First-principles data

crystal, space group, system, theory, remark, result, measured
Ca₂MnBiO₆, No. 12, "uniaxial [010] strain of -2.4%, laterally clamped", DFT-r2SCAN, -, mean distance to the nearest neighbour 2.018 Å; shortest distance from O to its first shell of neighbours 1.892 Å; longest distance from O to its first shell of neighbours 1.944 Å, -
La₄Al₃InO₁₂, No. 2, -, DFT-r2SCAN, -, calculated band gap 4.7 eV, -
CdSn₅O₆, -, two-dimensional (2D) nanosheet, DFT-PBEsol, doubtful, electron affinity 3.3 eV, -
Ag₃AsO₄, No. 218, 2 GPa, DFT-r2SCAN, -, density of states within about 0.4 eV of the Fermi level 0.250 states/eV per atom, -
SrIn₂SnO₆, No. 148, -0.5% (0001) biaxial strain, DFT-PBEsol, -, "energy relative to the unstrained cell 0.803 meV/atom; mean in-plane stress, positive in tension -1.435 GPa", -
Li₂MnGeSe₄, No. 121, parallel spin alignment, DFT-PBEsol, -, volume 23 Å³/atom, -
IrAsTe, No. 29, uniaxial strain ε = -1.5% along [010], TASK, -, onset of strong absorption (10 per μm) 2.209 eV; reflectance at 589 nm 43.56 %; refractive index at 589 nm 4.868; extinction coefficient at 589 nm 0.267; refractive index at 193 nm 2.000; extinction coefficient at 193 nm 2.649, -
tetragonal scheelite BiVO₄, -, +0.8% (001) biaxial strain, WC, -, mean electron effective mass 1.06 m_e, -
La2Pd3CuGa4, P-4m2, -0.8% uniaxial strain along [100], PET-OMAD-S (machine-learned potential), -, volume 19 Å³/atom, -
Mo2W5, R-3m, -, HISS, -, volume 16 Å³/atom, -
AgTlRuF6, F-43m, -, SOGGA11, -, spin polarisation near the Fermi level -100 %; largest spin moment on one atom 1.483 μB, -
Zr₃CuAs, No. 63, -, HSEsol, doubtful: it relaxed to a cell whose proportions differ from the given one's by over 8%, volume 20 Å³/atom, -
In₂Si₂O₇, No. 14, -, DFT-r2SCAN, -, volume 12 Å³/atom, "In2Si2O7 (C2/m): volume 11.89 Å³/atom (300 K, diffraction)"
Mn4Ni5, I4/mmm, -1.5% biaxial strain in the (001) plane, DFT-PBEsol, not the ground state, volume 11 Å³/atom, -
C4H3OsO4P, Cc, on the lattice of C4H3FeO4P, rVV10, -, mean electron effective mass 2.81 m_e, -
CaNiO, No. 131, -, DFT-HSE06, -, calculated band gap 0.0 eV, -
BaSrTi₂Sn₄O₁₂, No. 107, +2% (001) biaxial strain, M06-2X, -, calculated smallest direct gap 6.233 eV, -
C₄H₅N₃Te, No. 2, -, r²SCAN+D3(BJ), -, calculated band gap 2.8 eV, -
Ti₆Al₃C₂N, No. 182, -, DFT-r2SCAN, -, volume 14 Å³/atom, -
chalcopyrite AgInSe₂, -, +0.5% (110) biaxial strain, PBE0, -, calculated band gap 1.6 eV, "unstrained AgInSe2 (chalcopyrite, I-42d): band gap 1.24 eV"
PtCuGaMg, No. 216, -, DFT-PBEsol, without LO-TO splitting, highest zone-center phonon frequency 297 cm-1, -
AuNi₂VS₄, No. 111, -, PET-OMat-S (machine-learned potential), without LO-TO splitting, highest zone-center phonon frequency 442 cm-1, -
Pd₂Ge, No. 194, -, DFT-PBEsol, -, volume 15 Å³/atom, -
NpF4, I41/amd, -, DFT-PBEsol, -, largest spin moment on one atom 2.589 μB, -